Relaxed structures from a DFT study of interstitial Pt in Sb2S3 (Pnma)

They can include metastable forms and reference structures, such as a clean host or a free molecule. Learned potentials proposed many of the starting structures, and made any amorphous part.

A periodic cell (PtS36Sb24, charge +2), relaxed in r2SCAN+rVV10 with forces of up to 0.18 eV/Å left:
61
Lattice="0 0 -11.2231 0 -11.4668 0 -11.522 0 0" pbc="T T T"
Sb -11.499 -10.272 -11.175
Sb -7.621 -10.293 -11.201
Sb -9.519 -6.938 -10.696
Sb -5.471 -6.897 -10.624
Sb -1.82 -6.824 -10.5
S -9.706 -1.44 -10.082
S -2.102 -1.413 -10.081
S -5.925 -1.576 -9.998
S -9.586 -9.144 -9.544
S -5.743 -9.101 -9.47
S -1.804 -9.09 -9.45
Sb -7.888 -2.666 -8.975
S -7.555 -6.38 -8.859
S -3.76 -6.24 -8.76
S -11.504 -6.13 -8.847
Sb -0.155 -2.493 -8.777
Sb -3.882 -2.618 -8.743
Pt -8.653 -4.826 -7.61
Sb -11.463 -8.109 -7.374
Sb -7.535 -8.348 -7.257
S -7.757 -0.728 -7.305
S -3.911 -0.574 -7.273
S -0.109 -0.456 -7.3
Sb -3.763 -8.284 -7.219
S -1.988 -3.474 -6.494
S -10.045 -3.395 -6.485
S -5.743 -3.516 -6.436
S -9.372 -6.716 -6.309
S -5.692 -7.194 -5.964
S -1.87 -7.157 -5.971
Sb -1.957 -1.18 -5.552
Sb -9.582 -1.117 -5.561
Sb -5.762 -1.236 -5.494
Sb -3.832 -4.559 -4.761
S -7.696 -9.976 -4.596
S -3.819 -10.036 -4.619
S -11.481 -9.949 -4.59
Sb -0.071 -4.657 -4.584
Sb -7.572 -4.613 -4.629
S -7.779 -2.293 -3.809
S -0.064 -2.35 -3.703
S -3.897 -2.298 -3.75
Sb -5.732 -8.932 -3.378
Sb -1.887 -8.895 -3.407
Sb -9.581 -8.947 -3.184
S -9.607 -5.251 -2.927
S -5.782 -5.213 -2.922
S -1.998 -5.222 -2.902
S -5.722 -10.958 -1.78
S -1.909 -10.912 -1.79
S -9.566 -10.97 -1.738
Sb -9.672 -3.161 -1.53
Sb -1.947 -3.13 -1.49
Sb -5.778 -3.141 -1.425
S -7.641 -8.058 -1.059
S -11.479 -8.045 -1.046
S -3.789 -8.025 -1.037
S -3.898 -4.264 -0.204
S -0.042 -4.22 -0.225
Sb -3.782 -10.33 -0.121
S -7.726 -4.237 -0.148

A periodic cell (PtS72Sb48, charge +2), relaxed in r2SCAN+rVV10:
121
Lattice="0 11.4668 -11.2231 0 -11.4668 -11.2231 -11.522 0 -11.2231" pbc="T T T"
Sb -11.517 3.172 -29.614
Sb -9.555 -1.112 -28.067
S -7.696 1.422 -27.051
S -7.725 -2.276 -26.3
Sb -9.617 2.536 -25.782
S -9.645 6.254 -25.489
S -9.608 -5.261 -25.444
S -9.608 0.501 -24.256
S -5.758 0.526 -24.278
Sb -9.639 -3.184 -23.988
Sb -5.787 -3.157 -23.907
S -7.675 3.442 -23.559
S -11.493 -8.049 -23.5
S -7.697 -4.278 -22.698
S -7.777 7.251 -22.679
Sb -3.792 1.142 -22.575
Sb -11.502 1.153 -22.501
Sb -7.665 1.178 -22.535
Sb -9.591 4.518 -21.978
Sb -5.49 4.573 -21.914
Sb -9.55 -6.923 -21.719
S -9.619 -1.411 -21.381
S -5.805 -1.423 -21.384
S -2.031 -1.392 -21.38
S -9.712 10.006 -21.35
S -9.623 2.328 -20.818
S -1.883 2.292 -20.779
S -5.763 2.371 -20.767
S -9.609 -9.202 -20.744
Sb -7.861 8.777 -20.299
S -7.593 5.089 -20.159
Sb -7.725 -2.535 -20.114
Sb -3.897 -2.518 -20.101
Sb -0.151 -2.52 -20.05
S -3.872 -6.258 -19.967
S -3.764 5.201 -20.018
S -11.484 -6.264 -19.944
S -7.683 -6.277 -19.949
Pt -8.662 6.663 -18.914
S -7.692 -0.52 -18.576
S -0.103 -0.494 -18.554
S -7.778 10.729 -18.609
S -3.881 -0.531 -18.541
Sb -7.567 3.134 -18.543
Sb -3.802 3.176 -18.462
Sb -7.692 -8.303 -18.423
S -5.801 -3.454 -17.77
S -9.637 -3.424 -17.811
S -5.731 7.979 -17.781
S -2.005 -3.487 -17.75
S -10.019 8.068 -17.736
S -9.408 4.766 -17.633
S -5.72 4.287 -17.252
S -9.608 -7.173 -17.163
S -5.784 -7.19 -17.171
S -1.938 -7.184 -17.233
S -1.921 4.305 -17.177
Sb -9.623 -1.154 -16.84
Sb -5.799 -1.169 -16.808
Sb -1.95 -1.21 -16.788
Sb -5.735 10.237 -16.806
Sb -7.722 -4.546 -16.065
Sb -3.823 6.926 -16.108
Sb -3.91 -4.571 -16.024
S -3.827 -10.03 -15.856
Sb -0.106 -4.658 -15.893
S -11.475 1.532 -15.85
Sb -7.602 6.853 -15.863
S -3.861 1.45 -15.838
S -0.031 1.445 -15.814
S -7.713 1.538 -15.842
S -7.743 -2.292 -15.053
S -3.869 9.191 -15.1
S -0.068 -2.37 -14.975
S -3.911 -2.326 -14.997
Sb -1.886 -8.887 -14.653
Sb -5.754 -8.929 -14.622
Sb -1.954 2.542 -14.563
Sb -5.768 2.553 -14.567
Sb -9.598 2.531 -14.413
S -5.866 -5.223 -14.259
S -1.948 6.272 -14.291
S -2.031 -5.267 -14.199
S -5.742 6.25 -14.239
S -1.928 -10.917 -13.064
S -9.594 0.488 -13.022
S -5.775 0.492 -13.048
S -1.938 0.502 -13.045
Sb -5.796 -3.174 -12.808
Sb -1.961 -3.182 -12.773
Sb -9.698 -3.15 -12.824
Sb -1.97 8.304 -12.79
S -3.795 -8.024 -12.306
S -7.689 3.392 -12.256
S -3.866 3.39 -12.264
S -0.023 3.417 -12.301
S -3.921 -4.263 -11.494
S -0.021 -4.264 -11.496
S -3.878 7.183 -11.499
S -0.074 7.227 -11.526
Sb -3.864 1.116 -11.348
Sb -0.027 -10.285 -11.233
Sb -7.684 1.142 -11.228
Sb -1.785 -6.873 -10.472
Sb -5.759 4.538 -10.472
Sb -1.975 4.591 -10.515
S -5.894 -1.582 -10.05
S -1.979 -1.473 -10.132
S -5.776 2.262 -9.503
S -1.879 2.342 -9.454
Sb -0.02 -2.524 -8.91
S -0.068 5.322 -8.898
Sb -3.847 -2.634 -8.798
S -3.872 -0.547 -7.381
S -0.026 -0.5 -7.382
Sb -0.022 3.339 -7.447
Sb -3.859 3.169 -7.229
S -1.941 -3.436 -6.606
Sb -1.935 -1.141 -5.649
Sb -0.016 -4.561 -4.781
S -0.039 -2.282 -3.832

A periodic cell (PtS72Sb48, charge +2), relaxed in r2SCAN+rVV10:
121
Lattice="0 11.4668 -11.2231 0 -11.4668 -11.2231 -11.522 0 -11.2231" pbc="T T T"
Sb -11.436 3.221 -29.555
Sb -9.514 -1.207 -27.966
S -11.464 1.465 -26.991
S -7.546 1.389 -26.88
S -11.511 -2.252 -26.354
S -7.778 -2.187 -26.417
Sb -9.541 2.546 -25.677
S -9.62 -5.197 -25.584
S -9.645 6.236 -25.488
S -9.549 0.502 -24.193
S -5.49 0.53 -24.134
Sb -9.644 -3.206 -24.023
Sb -5.837 -3.149 -23.896
S -11.48 3.429 -23.479
S -7.587 3.425 -23.47
S -7.668 7.19 -22.76
S -7.748 -4.321 -22.724
Sb -3.667 1.281 -22.688
Sb -11.394 -10.366 -22.575
Sb -11.472 1.135 -22.529
Sb -7.62 1.234 -22.342
Sb -9.509 4.553 -21.758
Sb -9.539 -6.932 -21.619
Sb -5.685 4.602 -21.629
S -2.171 -1.727 -21.47
S -9.651 -1.442 -21.402
S -9.617 10.014 -21.406
S -5.863 -1.527 -21.348
Pt -2.023 0.459 -20.811
S -9.514 2.278 -20.758
S -5.6 2.261 -20.785
S -9.591 -9.208 -20.663
S -1.9 2.643 -20.165
Sb -7.792 -2.591 -20.118
Sb -7.685 8.947 -20.135
S -3.814 -6.267 -19.95
Sb -4.055 -2.743 -20
S -11.436 5.2 -19.99
S -7.629 5.194 -19.963
S -7.603 -6.284 -19.901
S -3.881 5.33 -19.861
S -11.389 -6.184 -19.833
S -0.491 -0.29 -19.114
S -7.766 -0.56 -18.581
S -4.011 -0.592 -18.637
S -7.63 10.989 -18.635
Sb -11.465 3.183 -18.473
Sb -7.634 -8.269 -18.364
Sb -3.853 3.293 -18.353
Sb -7.637 3.219 -18.336
S -9.732 8.183 -18.008
S -1.956 -3.423 -17.926
S -5.758 8.057 -17.874
S -9.651 -3.489 -17.769
S -5.85 -3.458 -17.804
S -1.857 -7.195 -17.208
S -9.575 4.307 -17.165
S -5.677 -7.22 -17.087
S -1.893 4.296 -17.085
S -9.429 -7.149 -17.021
Sb -2.068 -1.137 -17.011
S -5.873 4.407 -17.032
Sb -5.707 10.373 -17.001
Sb -9.642 -1.197 -16.85
Sb -5.872 -1.202 -16.781
Sb -3.891 6.942 -16.151
Sb -3.898 -4.559 -16.077
Sb -0.042 -4.519 -16.092
Sb -7.686 6.905 -16.083
Sb -7.777 -4.61 -16.005
S -3.758 -10.009 -15.863
S -11.454 1.449 -15.871
S -7.661 1.479 -15.787
S -3.831 1.451 -15.786
S -3.836 -2.258 -15.154
S -3.866 9.167 -15.086
S -7.71 -2.316 -15.032
Sb -1.828 -8.875 -14.679
Sb -5.645 -8.857 -14.626
Sb -9.56 2.575 -14.569
Sb -1.877 2.541 -14.545
Sb -5.72 2.577 -14.503
S -1.912 -5.172 -14.364
S -5.904 6.365 -14.362
S -5.725 -5.203 -14.305
S -1.997 6.182 -14.349
S -1.841 -10.932 -13.162
S -9.548 0.528 -13.08
S -5.732 0.531 -12.998
S -1.886 0.508 -13.016
Sb -1.992 8.23 -12.968
Sb -9.63 -3.179 -12.772
Sb -5.772 -3.167 -12.787
Sb -1.917 -3.153 -12.811
S -3.615 -7.896 -12.172
S -7.675 3.435 -12.227
S -3.802 3.437 -12.232
S -0.045 -8.006 -12.083
S -0.032 -4.302 -11.551
S -3.946 7.132 -11.597
S -3.805 -4.264 -11.539
S -0.056 7.217 -11.542
Sb -3.792 1.161 -11.263
Sb -7.596 1.185 -11.222
Sb -5.701 4.542 -10.488
Sb -1.849 4.544 -10.495
Sb -1.795 -6.759 -10.39
S -5.742 -1.443 -10.209
S -1.906 -1.432 -10.195
S -5.735 2.264 -9.505
S -1.88 2.301 -9.478
Sb -3.838 -2.554 -8.972
Sb -0.024 -2.542 -8.915
Sb -0.017 8.853 -8.943
S -0.017 -0.555 -7.358
S -3.787 -0.517 -7.432
Sb -3.779 3.161 -7.243
S -1.939 -3.478 -6.582
Sb -1.933 -1.211 -5.58
Sb -0.047 -4.613 -4.852
S -0.061 -2.354 -3.819

A periodic cell (PtS72Sb48, charge +3, atomic moments summing to 0.7 μB), relaxed in r2SCAN+rVV10:
121
Lattice="0 11.4668 -11.2231 0 -11.4668 -11.2231 -11.522 0 -11.2231" pbc="T T T"
S -11.501 -0.545 -29.757
Sb -11.506 3.186 -29.665
Sb -9.496 -1.237 -27.997
S -7.622 1.375 -27.063
S -11.473 1.425 -26.971
S -7.548 -2.332 -26.427
S -11.46 -2.302 -26.265
Sb -9.539 2.5 -25.787
S -9.571 -5.215 -25.467
S -9.628 6.257 -25.466
S -9.502 0.525 -24.21
S -5.733 0.534 -24.192
Sb -9.472 -3.142 -23.968
Sb -5.726 -3.127 -23.959
S -11.502 3.437 -23.526
S -11.515 -7.973 -23.433
S -7.663 3.493 -23.436
S -11.388 -4.23 -22.78
S -7.797 7.242 -22.789
S -7.614 -4.268 -22.687
Sb -11.469 1.193 -22.475
Sb -7.622 1.199 -22.456
Sb -3.828 1.232 -22.431
Sb -5.855 4.573 -21.856
Sb -9.539 -6.857 -21.62
Sb -9.636 4.604 -21.608
S -9.488 -1.422 -21.384
S -9.7 10.044 -21.381
S -5.728 -1.41 -21.342
S -1.938 -1.414 -21.344
S -9.563 -9.15 -20.701
S -9.612 2.31 -20.693
S -5.723 2.398 -20.726
S -1.929 2.399 -20.727
Sb -11.373 -2.659 -20.292
Sb -7.805 8.803 -20.304
Sb -7.605 -2.549 -20.084
Sb -3.83 -2.549 -20.109
S -3.828 -6.267 -19.966
S -11.475 -6.24 -19.951
S -7.616 -6.259 -19.911
S -7.702 5.222 -19.947
S -3.83 5.17 -19.882
S -11.471 -0.646 -18.629
S -7.705 10.82 -18.641
S -3.834 -0.565 -18.519
S -7.678 -0.549 -18.538
Sb -7.643 -8.298 -18.391
Sb -7.661 3.181 -18.441
Sb -3.825 2.964 -17.965
S -5.774 7.844 -17.933
S -9.547 -3.545 -17.727
S -5.753 -3.462 -17.718
S -1.908 -3.455 -17.727
S -9.632 7.928 -17.729
S -9.573 -7.209 -17.15
S -9.597 4.254 -17.154
Sb -5.683 10.252 -17.171
S -5.727 -7.167 -17.132
S -1.921 -7.167 -17.133
S -5.769 4.274 -17.093
S -1.882 4.275 -17.094
Sb -9.66 -1.232 -16.796
Sb -5.791 -1.165 -16.805
Sb -1.856 -1.154 -16.818
Sb -7.617 -4.541 -16.093
Sb -0.044 -4.535 -16.099
Sb -11.398 -4.685 -15.935
Sb -7.798 6.784 -15.93
S -3.828 -10.096 -15.836
Sb -3.83 -4.587 -15.803
S -3.826 1.495 -15.762
S -7.704 1.425 -15.746
Sb -3.831 6.731 -15.699
S -3.829 9.076 -15.062
S -7.724 -2.311 -15.034
S -3.835 -2.271 -14.932
Sb -5.728 -8.975 -14.581
Sb -1.931 -8.972 -14.583
Sb -9.642 2.499 -14.565
Sb -5.843 2.576 -14.416
Sb -1.814 2.575 -14.412
S -5.713 -5.165 -14.109
S -1.935 -5.164 -14.115
S -5.778 6.202 -14.14
S -1.884 6.199 -14.138
S -1.919 -10.93 -12.969
S -9.673 0.526 -12.986
S -5.739 0.506 -12.998
S -1.912 0.505 -12.999
Sb -5.906 -2.953 -12.899
Sb -1.759 -2.96 -12.89
Sb -9.725 -3.145 -12.737
Sb -1.946 8.338 -12.732
S -7.678 3.439 -12.304
S -3.824 3.418 -12.265
S -3.829 -7.979 -12.245
S -3.837 7.242 -11.467
S -0.054 7.195 -11.453
S -3.831 -3.623 -11.438
Sb -0.031 -10.268 -11.235
Sb -7.704 1.196 -11.248
Sb -3.826 1.159 -11.249
Sb -1.798 -6.889 -10.629
Sb -5.736 4.541 -10.477
Sb -1.913 4.541 -10.48
S -6.074 -1.404 -10.302
S -1.59 -1.403 -10.292
Pt -3.834 -1.909 -9.789
S -5.749 2.252 -9.534
S -1.902 2.253 -9.529
Sb -0.054 8.923 -8.848
S -0.04 5.209 -8.683
Sb -3.827 -3.924 -8.181
S -3.834 -0.591 -7.782
Sb -3.822 3.209 -7.174
Sb -0.006 3.166 -7.172
S -1.876 -3.626 -6.707
Sb -1.951 -1.237 -5.89
S -0.039 1.374 -4.617
S -0.126 -2.325 -3.986

A periodic cell (PtS36Sb24, charge +3, atomic moments summing to 0.8 μB), relaxed in r2SCAN+rVV10 with forces of up to 0.18 eV/Å left:
61
Lattice="0 0 -11.2231 0 -11.4668 0 -11.522 0 0" pbc="T T T"
Sb -7.724 -10.261 -11.032
Sb -5.791 -6.954 -10.387
Sb -9.63 -6.94 -10.373
Sb -1.956 -6.788 -10.299
S -1.937 -1.774 -10.284
S -9.621 -1.522 -10.195
S -5.748 -1.532 -10.214
S -9.703 -9.266 -9.459
S -5.717 -9.271 -9.461
Pt -1.918 -11.114 -9.438
Sb -7.68 -2.62 -8.953
S -1.922 -8.879 -8.854
Sb -11.435 -2.77 -8.913
Sb -3.924 -2.788 -8.95
S -7.699 -6.335 -8.636
S -11.448 -6.193 -8.573
S -3.956 -6.212 -8.58
S -3.612 -0.494 -7.749
S -0.214 -0.481 -7.737
S -7.661 -0.529 -7.46
Sb -7.689 -8.276 -7.013
Sb -11.482 -8.235 -7.038
Sb -3.893 -8.245 -7.034
S -1.894 -3.469 -6.677
S -9.644 -3.373 -6.744
S -5.691 -3.407 -6.741
S -1.927 -7.177 -5.801
Sb -1.902 -1.174 -5.762
S -9.48 -7.139 -5.7
S -5.875 -7.15 -5.708
Sb -9.487 -1.168 -5.685
Sb -5.802 -1.197 -5.708
Sb -11.456 -4.507 -4.917
Sb -3.802 -4.524 -4.92
Sb -7.629 -4.583 -4.828
S -3.904 -10.025 -4.536
S -0.028 -10.02 -4.546
S -7.72 -10.094 -4.327
S -7.65 -2.096 -4.066
S -3.827 -2.255 -3.946
S -11.494 -2.239 -3.941
Sb -1.962 -8.9 -3.352
Sb -9.671 -8.878 -3.252
Sb -5.774 -8.888 -3.23
S -1.888 -5.21 -3.205
S -9.506 -5.093 -3.138
S -5.788 -5.122 -3.144
S -1.947 -10.996 -1.836
Sb -1.873 -3.178 -1.802
S -9.747 -10.968 -1.665
S -5.691 -10.977 -1.668
Sb -5.748 -3.151 -1.486
Sb -9.543 -3.132 -1.476
S -7.712 -8.065 -0.916
S -3.727 -7.999 -0.821
S -0.164 -7.982 -0.839
S -11.478 -4.304 -0.418
S -3.79 -4.296 -0.397
S -7.64 -4.342 -0.28
Sb -3.858 -10.313 -0.094
Sb -0.079 -10.293 -0.134

A periodic cell (PtS36Sb24, charge -2), relaxed in r2SCAN+rVV10 with forces of up to 0.14 eV/Å left:
61
Lattice="0 0 -11.2231 0 -11.4668 0 -11.522 0 0" pbc="T T T"
Pt -4.669 -9.167 -10.668
Sb -9.507 -6.947 -10.596
Sb -5.62 -6.679 -10.562
Sb -1.846 -6.832 -10.386
S -5.866 -1.567 -10.089
S -1.969 -1.5 -10.118
S -9.68 -1.418 -10.124
S -9.564 -9.189 -9.593
S -2.216 -9.073 -9.545
S -7.548 -6.412 -8.851
S -11.512 -6.226 -8.787
Sb -7.828 -2.609 -8.827
Sb -3.887 -2.643 -8.807
Sb -0.017 -2.565 -8.838
S -3.908 -6.073 -8.679
S -5.583 -9.626 -8.543
Sb -3.882 -8.209 -7.267
S -7.766 -0.578 -7.348
S -3.814 -0.621 -7.327
S -0.059 -0.543 -7.347
Sb -7.664 -8.379 -7.198
Sb -0.026 -8.177 -7.036
S -9.657 -3.442 -6.576
S -5.81 -3.449 -6.614
S -1.935 -3.465 -6.543
S -9.592 -7.046 -6.002
S -5.855 -7.164 -5.925
S -1.708 -6.946 -5.782
Sb -9.661 -1.164 -5.564
Sb -5.804 -1.181 -5.631
Sb -1.922 -1.189 -5.548
Sb -7.763 -4.576 -4.796
Sb -3.897 -4.579 -4.765
Sb -0.102 -4.607 -4.819
S -7.83 -10.05 -4.658
S -0.02 -9.982 -4.682
S -3.89 -9.926 -4.687
S -7.72 -2.288 -3.862
S -3.898 -2.287 -3.858
S -0.041 -2.279 -3.82
Sb -9.666 -8.972 -3.372
Sb -5.76 -8.822 -3.396
Sb -2.058 -8.874 -3.236
S -5.805 -5.16 -3.059
S -9.614 -5.201 -3.034
S -1.972 -5.132 -3.039
S -5.922 -11.129 -2.179
S -1.903 -11.035 -1.979
S -9.64 -10.923 -1.776
Sb -9.621 -3.146 -1.567
Sb -5.758 -3.118 -1.478
Sb -1.92 -3.06 -1.497
S -3.946 -8.054 -1.441
S -7.657 -7.898 -1.146
S -0.048 -7.997 -0.999
Sb -3.937 -0.021 -0.574
S -7.716 -4.252 -0.283
S -11.518 -4.244 -0.306
S -3.817 -4.232 -0.31
Sb -7.095 -10.081 -0.114
Sb -11.337 -10.26 -0.023

A periodic cell (PtS36Sb24, charge +4), relaxed in HSE06 with forces of up to 0.11 eV/Å left:
61
Lattice="0 0 -11.2231 0 -11.4668 0 -11.522 0 0" pbc="T T T"
Sb -9.563 -7 -10.573
Sb -5.676 -7.068 -10.385
Sb -1.935 -7.053 -10.371
S -9.62 -1.434 -10.102
S -5.44 -1.226 -10.127
S -2.218 -1.244 -10.119
Pt -3.823 -10.969 -9.685
S -9.587 -9.301 -9.596
S -5.626 -9.381 -9.341
S -2.008 -9.381 -9.338
S -7.61 -6.449 -8.793
S -0.022 -6.435 -8.783
Sb -3.842 -2.654 -8.791
S -3.814 -6.277 -8.656
Sb -11.491 -2.383 -8.719
Sb -7.751 -2.386 -8.702
S -3.838 -0.52 -7.439
S -7.639 -0.382 -7.307
S -0.049 -0.384 -7.305
Sb -11.45 -8.322 -7.115
Sb -7.687 -8.324 -7.107
Sb -3.801 -8.258 -7.136
S -9.597 -3.227 -6.927
S -5.758 -3.368 -6.593
S -1.917 -3.367 -6.588
S -9.562 -7.129 -5.969
S -5.793 -7.192 -5.891
S -1.807 -7.193 -5.888
Sb -9.604 -1.061 -5.66
Sb -5.836 -1.169 -5.507
Sb -1.843 -1.168 -5.505
Sb -3.837 -4.475 -4.937
Sb -7.656 -4.555 -4.753
Sb -0.009 -4.547 -4.756
S -11.464 -10.005 -4.558
S -7.734 -10.013 -4.562
S -3.851 -9.912 -4.643
S -3.842 -2.301 -3.852
S -11.476 -2.228 -3.94
S -7.719 -2.232 -3.943
Sb -5.795 -8.788 -3.509
Sb -1.887 -8.793 -3.501
Sb -9.597 -8.922 -3.243
S -5.795 -5.19 -3.158
S -1.866 -5.186 -3.159
S -9.596 -5.122 -3.077
S -1.87 -11.009 -2.052
S -5.793 -11.006 -2.044
S -9.588 -10.964 -1.757
Sb -5.735 -3.24 -1.574
Sb -1.913 -3.239 -1.573
Sb -9.585 -3.198 -1.414
S -3.824 -7.977 -1.227
S -7.616 -8.102 -0.955
S -0.029 -8.104 -0.967
Sb -3.829 -10.302 -0.9
S -3.823 -4.361 -0.38
S -7.633 -4.288 -0.265
S -0.013 -4.277 -0.25
Sb -11.441 -10.333 -0.003
Sb -7.743 -10.348 -0.018

A periodic cell (PtS36Sb24, charge +3, net moment 1 μB), relaxed in HSE06:
61
Lattice="0 0 -11.2231 0 -11.4668 0 -11.522 0 0" pbc="T T T"
Sb -11.42 -10.281 -11.162
Sb -9.436 -6.975 -10.567
Sb -5.582 -7.064 -10.379
Sb -1.785 -6.964 -10.362
S -9.604 -1.46 -10.096
S -5.738 -1.473 -10.15
S -2.289 -1.244 -10.143
Pt -3.816 -10.946 -9.65
S -9.546 -9.278 -9.588
S -5.609 -9.35 -9.331
S -1.856 -9.234 -9.338
Sb -3.887 -2.646 -8.85
Sb -7.688 -2.512 -8.853
S -7.569 -6.431 -8.781
S -11.423 -6.319 -8.749
S -3.767 -6.262 -8.661
Sb -11.449 -2.443 -8.663
S -3.903 -0.542 -7.456
S -7.685 -0.501 -7.362
S -0.093 -0.399 -7.325
Sb -3.752 -8.253 -7.152
Sb -11.426 -8.256 -7.148
Sb -7.659 -8.326 -7.103
S -9.756 -3.278 -6.827
S -5.771 -3.396 -6.586
S -1.96 -3.38 -6.566
S -5.754 -7.201 -5.91
S -1.79 -7.169 -5.9
S -9.514 -7.137 -5.93
Sb -9.644 -1.078 -5.691
Sb -5.909 -1.176 -5.568
Sb -1.894 -1.18 -5.487
Sb -3.868 -4.478 -4.924
Sb -7.684 -4.56 -4.754
Sb -0.048 -4.526 -4.812
S -11.443 -10.008 -4.557
S -7.707 -10.023 -4.567
S -3.826 -9.907 -4.641
S -7.763 -2.233 -3.971
S -0.028 -2.228 -3.919
S -3.874 -2.307 -3.84
Sb -5.77 -8.8 -3.512
Sb -1.857 -8.819 -3.469
Sb -9.575 -8.932 -3.248
S -1.903 -5.177 -3.156
S -5.843 -5.182 -3.148
S -9.625 -5.113 -3.094
S -5.765 -10.985 -2.02
S -1.861 -10.988 -2.03
S -9.559 -10.949 -1.732
Sb -1.952 -3.225 -1.605
Sb -5.781 -3.224 -1.536
Sb -9.628 -3.2 -1.434
S -3.78 -7.96 -1.202
S -11.506 -8.082 -0.968
S -7.575 -8.098 -0.953
Sb -3.803 -10.279 -0.838
S -3.866 -4.349 -0.381
S -7.69 -4.316 -0.27
S -0.043 -4.268 -0.276
Sb -7.694 -10.349 -0.018

A periodic cell (PtS36Sb24, charge +2), relaxed in HSE06:
61
Lattice="0 0 -11.2231 0 -11.4668 0 -11.522 0 0" pbc="T T T"
Sb -5.878 -6.96 -10.712
Sb -1.83 -6.953 -10.696
Sb -9.615 -6.863 -10.441
S -6.075 -1.368 -10.282
S -1.604 -1.329 -10.257
S -9.605 -1.43 -10.186
Pt -3.839 -1.819 -9.775
S -5.776 -9.132 -9.606
S -1.944 -9.128 -9.602
S -9.612 -9.128 -9.522
Sb -7.737 -2.663 -9.068
Sb -11.472 -2.632 -9.039
S -7.674 -6.257 -8.809
S -0.032 -6.26 -8.801
S -3.863 -6.386 -8.732
Sb -3.821 -3.914 -8.149
S -3.826 -0.593 -7.733
S -11.434 -0.699 -7.352
S -7.721 -0.698 -7.397
Sb -0.003 -8.252 -7.269
Sb -7.67 -8.244 -7.274
Sb -3.832 -8.35 -7.016
S -5.761 -3.607 -6.617
S -1.88 -3.615 -6.604
S -9.572 -3.631 -6.397
S -9.601 -7.197 -5.998
Sb -5.681 -1.211 -5.975
S -5.758 -7.194 -5.938
S -1.902 -7.193 -5.932
Sb -1.899 -1.247 -5.866
Sb -9.552 -1.285 -5.55
Sb -11.418 -4.641 -4.712
Sb -7.755 -4.634 -4.693
S -7.711 -10.078 -4.644
S -0.051 -10.084 -4.647
S -3.875 -10.037 -4.64
Sb -3.826 -4.68 -4.323
S -7.584 -2.329 -3.953
S -0.076 -2.31 -3.976
S -3.813 -2.331 -3.744
Sb -9.638 -9.031 -3.427
Sb -5.82 -8.977 -3.37
Sb -1.928 -8.979 -3.366
S -9.6 -5.15 -3.006
S -1.923 -5.154 -2.764
S -5.703 -5.155 -2.739
S -9.624 -10.912 -1.804
S -5.784 -10.931 -1.802
S -1.932 -10.933 -1.797
Sb -5.844 -2.871 -1.653
Sb -1.801 -2.887 -1.658
Sb -9.596 -3.056 -1.456
S -7.694 -7.987 -1.08
S -3.859 -8.025 -1.109
S -0.027 -7.983 -1.072
S -11.468 -4.209 -0.33
S -7.712 -4.197 -0.346
S -3.824 -3.509 -0.198
Sb -3.866 -10.254 -0.073
Sb -7.69 -10.246 -0.062
Sb -0.043 -10.245 -0.062

A periodic cell (PtS36Sb24, charge +1, net moment 1 μB), relaxed in HSE06 with forces of up to 0.10 eV/Å left:
61
Lattice="0 0 -11.2231 0 -11.4668 0 -11.522 0 0" pbc="T T T"
Sb -9.611 -6.925 -10.487
Sb -1.922 -6.811 -10.365
Sb -5.78 -6.831 -10.317
S -9.616 -1.449 -10.154
S -5.771 -1.439 -10.085
S -1.939 -1.439 -10.098
S -5.649 -9.141 -9.559
S -2.069 -9.118 -9.588
S -9.607 -9.137 -9.469
Sb -7.696 -2.549 -8.92
Sb -0.011 -2.542 -8.926
Sb -3.855 -2.507 -8.772
S -11.497 -6.248 -8.672
S -7.703 -6.249 -8.661
S -3.856 -6.194 -8.593
S -11.485 -0.591 -7.34
S -7.717 -0.592 -7.344
S -3.834 -0.523 -7.298
Sb -11.519 -8.275 -7.169
Sb -7.661 -8.288 -7.148
Sb -3.832 -8.231 -7.124
S -5.756 -3.436 -6.57
S -1.903 -3.438 -6.556
S -9.57 -3.524 -6.51
S -9.59 -7.199 -5.946
S -5.773 -7.193 -5.885
S -1.883 -7.186 -5.896
Sb -9.598 -1.185 -5.654
Sb -5.776 -1.202 -5.587
Sb -1.907 -1.195 -5.591
Sb -11.472 -4.554 -4.825
Sb -7.685 -4.56 -4.823
Sb -3.813 -4.544 -4.786
S -11.463 -10.111 -4.639
S -7.809 -10.119 -4.643
S -3.86 -10.042 -4.568
S -3.834 -2.278 -3.852
S -7.641 -2.333 -3.829
S -0.001 -2.329 -3.825
Sb -9.624 -9.008 -3.372
Sb -5.822 -9.044 -3.295
Sb -1.903 -9.033 -3.318
S -9.578 -5.185 -3.088
S -5.65 -5.177 -2.979
S -1.961 -5.16 -3.009
S -5.862 -11.022 -1.761
S -1.857 -10.997 -1.757
S -9.633 -10.904 -1.71
Sb -1.794 -3.067 -1.654
Sb -9.565 -3.191 -1.553
Sb -5.817 -3.069 -1.643
S -3.877 -8.386 -1.486
S -7.648 -7.982 -0.953
S -0.06 -7.967 -0.936
Pt -3.88 -6.234 -0.886
S -11.501 -4.235 -0.321
S -7.631 -4.241 -0.312
S -3.799 -4.014 -0.31
Sb -3.869 -10.373 -0.001
Sb -7.719 -10.248 -0.024
Sb -0.029 -10.24 -0.015
